First-principles data

GGA-PBE gives CsReSe4 (I41/amd) a harmonic average of the effective mass of holes over crystal directions of 0.725 m_e. GGA-PBEsol gives cesium copper bromide (CsCu2Br3) (Cmcm) (at 2 GPa) a maximum first-shell bond length around copper of 2.758 Å and a change in cell volume of -12.16 %. MACE-MPA-0+D3(BJ) (machine-learned potential) gives Ba5In4S7Te4 (Imm2) (+1% biaxial strain in the (001) plane) a mean atomic volume of 32 Å³/atom. In experiments on unstrained Ba5In4S7Te4 (Imm2), the volume is 31.43 Å³/atom (293 K, diffraction). GGA-PBEsol gives CaZnAsBr (R3m) a ρ of 3.265 g/cm³, a mean NN distance of 2.563 Å, a lattice parameter a of 4.766 Å, a cell parameter along the c axis of 20.19 Å and an average nearest-neighbor distance at the 3-coordinate Ca site of 2.791 Å. GGA-PBEsol gives ScBa2TaO6 (Pmmm) (on the lattice of ScPb2TaO6) an electron effective mass of 0.53 m_e. HSE gives sodium lanthanum titanium oxide (NaLaTi2O6) (I-42m) (+1.2% biaxial strain in the (001) plane) a theoretical energy gap of 3.5 eV. GGA-PBEsol gives lithium silver chloride (LiAgCl2) (Pmn21) a harmonic average of the effective mass of holes over crystal directions of 1.843 m_e. GGA-PBE gives hafnium niobium molybdenum nitride (HfNb2MoN4) (Cm) (+0.75% uniaxial strain along [001]) a maximum first-shell bond length around molybdenum of 2.195 Å and an average Poisson strain of -0.193 %. PW91 gives TiSiO4 (C2) a theoretical minimum direct band gap of 3.552 eV. PET-OMat-S+D3(BJ) (machine-learned potential) predicts that tungsten molybdenum sulfide (WMo3S8) (Pmm2) has a formation energy per atom of -1.0 eV/atom. HSE03 gives an ultrathin sheet of Pt2SSe3 a theoretical energy gap of 1.9 eV. GGA-PBEsol predicts that HfZrGe2O8 (Pmm2) has a ρ of 7.172 g/cm³, a mean NN distance of 1.943 Å, a lattice parameter a of 3.439 Å, a cell length b of 6.827 Å, a cell parameter along the c axis of 5.355 Å and an average nearest-neighbor distance at the 4-coordinate Ge site of 1.916 Å.